Computed values

crystal, symmetry, functional, remark, result, measured
NaBiSe2, No. 166, PBEsol, without LO-TO splitting, ω_max(Γ) 167 1/cm, -
cubic diamond (carbon), -, PBEsol, -, volume 5.6 Å³ per atom, volume = 5.67 Å³/atom (diffraction)
TaSi3C4, No. 156, PBEsol, doubtful, resistivity ρ at 300 K 226.8 μΩ·cm, -
W2RuPt, Pmm2, PBE, -, N(E) within ~0.2 eV of EF 0.787 states/eV per atom; mean carrier speed at the Fermi energy 4.103 10⁵ m/s, -